Calculated properties

| compound | symmetry | case | theory | B$_{0}$ [GPa] | experimental value |
|---|---|---|---|---|---|
| Li$_{2}$Sr intermetallic | Fd$\bar{3}$m | - | vdW-DF-cx | 13 | - |
| YInAlN$_{3}$ (yttrium indium aluminum nitride) | C2/m | - | PET-OMat-S+D3(BJ) (machine-learned potential) | 183 | - |
| cobalt metal | Fm$\bar{3}$m | - | SevenNet-l3i5 (machine-learned potential) | 99 | bulk modulus 182 GPa (300 K) |
| InNbC$_{2}$ (indium niobium carbide) | P3m1 | P3m1 order with 38% unlike pairs | MACE-MPA-0 (machine-learned potential) | 124 | - |
| V$_{2}$W$_{2}$CN$_{3}$ | Pmm2 | - | MACE-MPA-0 (machine-learned potential) | 404 | - |
| KRbFe$_{4}$As$_{4}$ (potassium rubidium iron arsenide) | Cmmm | - | SevenNet-l3i5 (machine-learned potential) | 48 | - |
| InGa$_{4}$Sb$_{5}$ (indium gallium antimonide) | I$\bar{4}$ | - | DFT (PBEsol) | 49 | - |
| ScGaSi$_{2}$O$_{7}$ | C2 | - | r2SCAN meta-GGA | 179 | - |
| In4Te2SeS | Cm | - | PET-OMAD-S+D3(BJ) (machine-learned potential) | 32 | - |
| LiCuSn intermetallic | P6$_{3}$/mmc | - | MACE-MPA-0 (machine-learned potential) | 59 | - |
| Pd3Pt5 | I4/mmm | - | EAM (force field) | 278 | - |
| CoFeNi intermetallic | P3m1 | - | EAM (force field) | 156 | CoFeNi (alloy, Fm-3m): bulk modulus 177 GPa (from single-crystal sound velocities) |
| Ga$_{7}$P$_{5}$As$_{2}$ | R3m | - | GFN1-xTB (tight binding) | 66 | - |
| cubic CsPbCl3 | Pm-3m | - | SCAN | 27 | bulk modulus 20.5 GPa (cubic perovskite, single crystal, 323 K, adiabatic, Hill average from single-crystal elastic constants, ultrasonic pulse) |
| Ga5AlP4As2 | P3m1 | - | DFT (PBE) | 65 | - |
| ScMoC$_{2}$ (scandium molybdenum carbide) | P6$_{3}$/mmc | - | PET-OMat-S (machine-learned potential) | 220 | - |